DFT results

| Crystal | Space group | System | Method | Remark | Result | observed |
|---|---|---|---|---|---|---|
| rock-salt NaBr | Fm-3m | +1.2% equibiaxial strain in (001) | PBE+D3(BJ) | without LO-TO splitting | ω_max(Γ) 153 cm-1 | NaBr (Fm-3m): highest zone-centre phonon 135 cm⁻¹ (film, far-infrared transmission) |
| Li3AlH6 | R-3 | - | PBEsol | - | electron effective mass m* 0.64 mₑ | - |
| Tb2Cr6AsP4 | I4/mmm | - | PBE | - | E_form -0.55 eV per atom | - |
| VTaC₂ | R-3m | - | r²SCAN | - | density of states within about 0.2 eV of the Fermi energy 0.398 states/eV per atom; average v_F 5.005 10⁵ m/s | - |
| SrPbZr₂O₆ | Pmm2 | - | SevenNet-l3i5 (machine-learned potential) | - | bulk modulus K 118 GPa | - |
| MoTe₂ | - | ultrathin sheet | MS2 | - | E_vac − E_CBM 3.78 eV | - |
| TaNbVN₃ | P-6m2 | P-6m2 site ordering, fraction of unlike pairs = 0% | r²SCAN | - | density of states within about 0.4 eV of the Fermi energy 0.135 states/eV per atom; ΔE relative to the P3m1 configuration 1.935 meV atom⁻¹ | - |
| Co₆Cu | P-3m1 | - | PBE | - | density of states within about 0.4 eV of the Fermi energy 0.890 states/eV per atom; spin polarization near the Fermi level -50.02 %; max. atomic spin moment m_s 1.653 μ_B | - |